* B6N5As in P-6m2: rev-vdW-DF2 ΔEf -0.16 eV/atom
* RuCuAl6 intermetallic in P-6m2, at a pressure of 2.5 GPa: PBE calculated energy gap 0.00 eV
* Ti3SiO8 in P2/m, (001) biaxial strain, ε = -1.2%: PBE (remark: doubtful) electron effective mass m* 0.98 m_0
* silver indium antimonide Ag2InSb in P4/mmm: PET-OMat-S (machine-learned potential) bulk elastic modulus 58 GPa
* HfSi3O8 in P3: GLLB-SC calculated smallest valence-to-conduction band gap at the same k-point 9.435 eV
* tetragonal perovskite rubidium tantalate in P4mm: MACE-MPA-0 (machine-learned potential) ΔE (vs. Amm2 phase) 0.18 meV atom⁻¹
* orthorhombic tridymite (SiO2) in C2221, +2% uniaxial strain along [010], other dimensions held: PBE calculated energy gap 5.48 eV [measured: unstrained SiO2 (quartz, P3121): band gap 9.0 eV (approximate)]
* Mg2Cd2S3Se in Cmmm: PBEsol+D3(BJ) calculated energy gap 0.00 eV
* Pb3Ge8C in Pm: PET-OMat-S (machine-learned potential) bulk elastic modulus 46 GPa
* murashkoite (iron monophosphide), (001) biaxial strain, ε = +1%: PBEsol (remark: not the ground state) volume per atom 11.1 Å³/atom [measured: unstrained FeP (Pnma): volume 11.80 Å³/atom (diffraction)]
* strontium titanium zirconium oxide Sr2TiZrO6 in P4/mcc: SevenNet-l3i5 (machine-learned potential) ΔEf -3.17 eV/atom
* indium gallium aluminum antimonide In2GaAl2Sb5 in Cm, (001) biaxial strain, ε = -3%: HSE06@PBE calculated energy gap 0.92 eV
* ZnSiN2 (zinc silicon nitride) in R3m, (0001) biaxial strain, ε = -0.8%: PBE strain energy per atom 1.958 meV atom⁻¹, average of the two in-plane principal stresses (tension taken as positive) -3.169 GPa
* In3P2As in C222, +1.5% uniaxial deformation along [010]: GFN1-xTB (tight binding) volume per atom 27.1 Å³/atom
* HfNbAlC in P-6m2, P-6m2 order with 0% unlike pairs: MACE-MPA-0 (machine-learned potential) energy per atom referenced to the P-3m1 atomic arrangement -1.168 meV atom⁻¹
* Zr7Nb2 intermetallic in P-6m2, in the Ti7Nb2 lattice: PBE mean nearest-neighbour (NN) spacing 2.712 Å, avg. 1NN shell distance (Zr site) 2.940 Å